DFT results

Compound, Space group, Case, lab value, Theory, Remark, Result
NiSn2F6, "C2/c, No. 15", -, -, r²SCAN+U, has imaginary modes, most imaginary phonon frequency -48 cm-1; highest phonon frequency 518 cm-1; highest longitudinal phonon frequency at gamma 513 cm-1
ScInSe2, "R-3m, No. 166", -, -, HSE06+SOC, -, undoped conductivity over relaxation time (300 K) 0.00040 ×10¹⁸ per Ω m s; undoped conductivity over relaxation time (600 K) 0.083 ×10¹⁸ per Ω m s; undoped conductivity over relaxation time (900 K) 0.64 ×10¹⁸ per Ω m s
InSbSe, "Pm, No. 6", -, -, r²SCAN+SOC, "The undoped crystal's own electrons and holes change the coefficient by 10 μV/K or more up to 10¹⁸ per cm³ at 900 K, and the second set's often at heavier doping and lower temperature too. Those values hang on the gap, and on giving electrons and holes the same relaxation time. r2SCAN usually makes a gap too narrow. HSE06 gives these bands a gap of 1.30 eV", "undoped conductivity over relaxation time (best conducting, 600 K) 0.00025 ×10¹⁸ per Ω m s; undoped conductivity over relaxation time (best conducting, 900 K) 0.013 ×10¹⁸ per Ω m s; undoped conductivity over relaxation time (second, 600 K) 0.00020 ×10¹⁸ per Ω m s; undoped conductivity over relaxation time (second, 900 K) 0.010 ×10¹⁸ per Ω m s; undoped conductivity over relaxation time (third, 600 K) 0.00011 ×10¹⁸ per Ω m s; undoped conductivity over relaxation time (third, 900 K) 0.0060 ×10¹⁸ per Ω m s"
Sr2NiN2, "I4/mmm, No. 139", -, -, r2SCAN meta-GGA, -, isochoric specific heat at 298 K 0.406 J/(g K)
Ag2SnTeSe2, "Cmc21, No. 36", p-type transport, -, r²SCAN+SOC, "The undoped crystal's own electrons and holes change the coefficient by 10 μV/K or more up to 10¹⁸ per cm³ at 300 K, up to 10¹⁹ at 600 K and up to 10²⁰ at 900 K, and the second set's often at heavier doping and lower temperature too. Those values, of which some even have their sign reversed, hang on the gap, and on giving electrons and holes the same relaxation time. r2SCAN usually makes a gap too narrow. HSE06 gives these bands a gap of 0.63 eV", Seebeck coefficient at 900 K (doping 1e+18 per cm³) -102 μV/K; Seebeck coefficient at 900 K (doping 1e+19 per cm³) 4 μV/K; Seebeck coefficient at 900 K (doping 1e+20 per cm³) 263 μV/K; Seebeck coefficient at 900 K (doping 1e+21 per cm³) 130 μV/K
Sr3P4O13, P-1, -, volume = 13.49 Å³/atom (diffraction), r2SCAN meta-GGA, -, volume 13.5 Å³ per atom
Cu2MgSiTe4, I-42m, at 600 K, -, r²SCAN+rVV10, -, lattice thermal conductivity within one 100 nm grain (a) 1.7 W/(m K); lattice thermal conductivity within one 100 nm grain (b) 1.7 W/(m K); lattice thermal conductivity within one 100 nm grain (c) 1.3 W/(m K)
BiGeF7, "P21, No. 4", -, -, r2SCAN meta-GGA, -, powder d 0.26 pm/V; largest d with pump and harmonic polarised alike 0.39 pm/V; Miller ratio 0.071 pm/V
In2Te2S, "C2/m, No. 12", free carriers (electrons), -, HSE06+SOC, -, highest power factor over relaxation time (300 K) 8.0 ×10¹⁰ W/(m K² s); highest power factor over relaxation time (600 K) 26 ×10¹⁰ W/(m K² s); highest power factor over relaxation time (900 K) 46 ×10¹⁰ W/(m K² s)
chalcopyrite CdGeP2, I-42d, at 600 K, -, r2SCAN meta-GGA, -, lattice thermal conductivity (a) 6.1 W/(m K); lattice thermal conductivity (b) 6.1 W/(m K); lattice thermal conductivity (c) 6.2 W/(m K)
6H-perovskite Ba3TiIr2O9, -, -, -, r2SCAN meta-GGA, -, mean phonon frequency 299 cm-1; Debye temperature of the mean phonon frequency 574 K; widest phonon gap 118 cm-1; zero point energy 55.6 meV/atom; isochoric specific heat at 298 K 0.310 J/(g K)
Ca3(SeO4)(TeO3)2, "P21, No. 4", -, -, r2SCAN meta-GGA, -, mean phonon frequency (Ca) 211 cm-1; mean phonon frequency (Te) 186 cm-1; mean phonon frequency (Se) 332 cm-1; mean phonon frequency (O) 418 cm-1
arsenopyrite-type RuSbTe, -, 300 K, -, r2SCAN meta-GGA, -, frequency below which heat is carried (50%) 66 cm-1; frequency below which heat is carried (90%) 139 cm-1
CdZn3Se4, "Amm2, No. 38", -, -, r2SCAN meta-GGA, -, Frohlich coupling (hole) 0.81; Frohlich coupling (electron) 0.38
Sr3FeSbO7, I4mm, -, -, r²SCAN+U and HSE06, signs depend on the cell's orientation, piezoelectric stress coefficient (e15) -0.68 C/m²; piezoelectric stress coefficient (e31) -0.15 C/m²; piezoelectric stress coefficient (e33) -1.47 C/m²
Nb5Ge3B, "P63/mcm, No. 193", -, -, r2SCAN meta-GGA, -, percent change of axes for 1 percent of volume (a) 0.31; percent change of axes for 1 percent of volume (c) 0.39